DFT results

GGA-PBEsol gives ordered CuIn0.5Ga0.5SeS (Fmm2) (remark: without LO-TO splitting) a highest zone-center phonon frequency of 324 cm-1. HISS predicts that ordered Zr2Ge0.5Si0.5 (I422) (-1.5% (100) biaxial strain) (remark: without LO-TO splitting) has a highest zone-center phonon frequency of 342 cm-1. HSE06 hybrid DFT predicts that ZnAg3 (Pm-3m) (remark: without LO-TO splitting) has a highest zone-center phonon frequency of 161 cm-1. SevenNet-0 (machine-learned potential) gives ordered In0.25Ga0.5Al0.25As (Pmm2) (remark: without LO-TO splitting) a highest zone-center phonon frequency of 320 cm-1. GGA-PBEsol gives MgPb3SnTe5 (R3m) (remark: without LO-TO splitting) a highest zone-center phonon frequency of 199 cm-1. HSE06+D3(BJ) predicts that HfZrTiS6 (P312) (in the HfZrTiSe6 lattice) (remark: without LO-TO splitting) has a highest zone-center phonon frequency of 336 cm-1. r2SCAN meta-GGA predicts that Sn4HgPbS2Te4 (Cm) (remark: without LO-TO splitting) has a highest zone-center phonon frequency of 249 cm-1. r²SCAN+D3(BJ) gives LuSbI6 (C2) (remark: without LO-TO splitting) a highest zone-center phonon frequency of 161 cm-1. MACE-MPA-0 (machine-learned potential) gives TiNbMo3 (R3m) (remark: without LO-TO splitting) a highest zone-center phonon frequency of 260 cm-1. MACE-MPA-0 (machine-learned potential) gives Ba2Pd (I4/mmm) (remark: without LO-TO splitting) a highest zone-center phonon frequency of 98 cm-1. HISS predicts that NiAs-type NbS (-3% (10-10) biaxial strain) (remark: without LO-TO splitting) has a highest zone-center phonon frequency of 425 cm-1. HSE06 hybrid DFT gives YPt4In (F-43m) (remark: without LO-TO splitting) a highest zone-center phonon frequency of 244 cm-1. r2SCAN meta-GGA gives Sb3GaS4Te2 (Cm) (in the In3GaS4Te2 lattice) (remark: without LO-TO splitting) a highest zone-center phonon frequency of 364 cm-1. r²SCAN+D3(BJ) gives Na2TeI6 (P-31m) (remark: without LO-TO splitting) a highest zone-center phonon frequency of 179 cm-1. rVV10 gives 4Hb-TaS2 (remark: without LO-TO splitting) a highest zone-center phonon frequency of 377 cm-1. Measurements on TaS2 (2H, P63/mmc) find a highest zone-centre phonon of 400 cm⁻¹ (Raman spectroscopy). r2SCAN meta-GGA gives Al2B3N5 (I-4m2) (external pressure of 2 GPa) (remark: without LO-TO splitting) a highest zone-center phonon frequency of 1150 cm-1. GGA-PBEsol gives Cs2PbBrI3 (Immm) (remark: without LO-TO splitting) a highest zone-center phonon frequency of 108 cm-1. r²SCAN+D3(BJ) gives Ca2LaC2 (R-3m) (remark: without LO-TO splitting) a highest zone-center phonon frequency of 390 cm-1. GGA-PBEsol predicts that YCd2PO6 (R-3) (remark: without LO-TO splitting) has a highest zone-center phonon frequency of 785 cm-1. r2SCAN meta-GGA gives Ca2SnO4 (Pbam) (under biaxial strain of +3% in the (001) plane, other dimensions fixed) (remark: without LO-TO splitting) a highest zone-center phonon frequency of 588 cm-1. rVV10 predicts that LaBrI2 (Cmcm) (+3% (010) biaxial strain) (remark: without LO-TO splitting) has a highest zone-center phonon frequency of 147 cm-1. GGA-PBEsol predicts that ordered GaSe0.5S0.5 (Pmn21) (remark: without LO-TO splitting) has a highest zone-center phonon frequency of 365 cm-1. When GaSe0.5S0.5 (alloy, layered hexagonal, P63/mmc) is measured, the highest zone-centre phonon is 340 cm⁻¹ (Raman spectroscopy). HSE06 hybrid DFT gives MgRhZnGa (F-43m) (remark: without LO-TO splitting) a highest zone-center phonon frequency of 291 cm-1. HSE06 hybrid DFT gives Sc3P2Se (Immm) (in the Sc3As2Se lattice) (remark: without LO-TO splitting) a highest zone-center phonon frequency of 311 cm-1. HSE06 hybrid DFT gives RbTlCuAuI4 (C2) (uniaxial [100] strain of +1%, laterally clamped) (remark: without LO-TO splitting) a highest zone-center phonon frequency of 243 cm-1. GGA-PBEsol predicts that Mg3ZnO4 (P4/nmm) (remark: without LO-TO splitting) has a highest zone-center phonon frequency of 658 cm-1. GGA-PBEsol predicts that BaGa (R-3m) (+3% [11-20] uniaxial strain) (remark: without LO-TO splitting) has a highest zone-center phonon frequency of 213 cm-1. r2SCAN meta-GGA gives AgMn2GaTe4 (I-42m) (in the AgMn2InTe4 lattice) (remark: without LO-TO splitting) a highest zone-center phonon frequency of 186 cm-1. rVV10 gives CdSiS3 (R-3) (in the ZnSiS3 lattice) (remark: without LO-TO splitting) a highest zone-center phonon frequency of 451 cm-1. PET-OMAD-S (machine-learned potential) predicts that delta′-Ti2N (-2% (100) biaxial strain) (remark: without LO-TO splitting) has a highest zone-center phonon frequency of 707 cm-1. r2SCAN meta-GGA predicts that Na4SiCN4 (C2/m) (remark: without LO-TO splitting) has a highest zone-center phonon frequency of 1976 cm-1. PET-OMat-S (machine-learned potential) predicts that KAgSe (Cmcm) (remark: without LO-TO splitting) has a highest zone-center phonon frequency of 235 cm-1.